{"compound": "NiZnTi2O6", "space_group": "R3", "method": "GGA-PBEsol", "highest spin magnetic moment among all atomic sites [Bohr magnetons]": 1.493}
{"compound": "TaSe2", "system": "sheet", "method": "DFT-LDA", "vacuum work function [eV]": 5.63}
{"compound": "spinel Sn3N4", "method": "GGA-PBE", "K0 [GPa]": 159, "measured": "bulk modulus = 158 GPa (powder, high-pressure X-ray diffraction in argon)"}
{"compound": "MnSnSr2O6", "space_group": "P4/mmm, no. 123", "method": "GGA-PBE", "remark": "not the ground state", "net magnetic moment μ [μB per atom]": 0.30}
{"compound": "LiInIr4O8", "space_group": "F-43m", "method": "GGA-PBE", "volume per atom [Å³ per atom]": 12.6}
{"compound": "Na3AsSe4", "space_group": "P-421c", "system": "+2.25% biaxial strain in the (001) plane, other dimensions held", "method": "PET-OMat-S (machine-learned potential)", "strain energy [meV/atom]": 3.435, "direction-averaged in-plane stress σip (positive for tension) [GPa]": 0.890}
{"compound": "ordered CuGa0.5Al0.5O2", "space_group": "C2/m, no. 12", "system": "(001) plane strained biaxially by -1.5%", "method": "PET-OMat-S (machine-learned potential)", "volume per atom [Å³ per atom]": 10.6}
{"compound": "AlYO3", "space_group": "Imma, no. 74", "method": "HSE06@PBE", "calculated electronic band gap [eV]": 6.30}
{"compound": "ordered K0.5Rb0.5SnI3", "space_group": "P4/mmm, no. 123", "method": "PET-OMat-S (machine-learned potential)", "ΔEf [eV/atom]": -0.99}
{"compound": "V3TaO8", "space_group": "Amm2, no. 38", "method": "GGA-PBEsol", "net magnetic moment μ [μB per atom]": 0.33}
{"compound": "TlMo3N", "space_group": "Pm-3m, no. 221", "method": "GGA-PBE", "ΔEf [eV/atom]": 0.13}
{"compound": "ScAlO3", "space_group": "R32", "method": "r²SCAN", "remark": "without LO-TO splitting", "maximum zone-center phonon frequency (no LO-TO splitting) [cm⁻¹]": 695}
{"compound": "4H-SiC", "system": "applied [11-20]–[1-100] shear of +3.6%", "method": "GGA-PBE", "strain energy [meV/atom]": 8.265, "shear stress σs [GPa]": 7.017}
{"compound": "ordered Mg0.2Cd0.6Zn0.2Te", "space_group": "Cm, no. 8", "system": "(001) plane strained biaxially by -1%", "method": "r²SCAN", "direction-averaged hole mass mh (harmonic mean) [m_e]": 0.265, "strain energy [meV/atom]": 1.282, "direction-averaged in-plane stress σip (positive for tension) [GPa]": -0.567}
{"compound": "layered hexagonal ScN", "system": "[0001] axis strained uniaxially by -2%", "method": "AM05", "calculated minimum direct energy gap [eV]": 1.060, "measured": "unstrained ScN (rock-salt, Fm-3m): smallest direct gap = 2.1 eV"}
{"compound": "K2TaNbO6", "space_group": "Pm", "method": "HSE06@PBE", "calculated minimum direct energy gap [eV]": 4.045}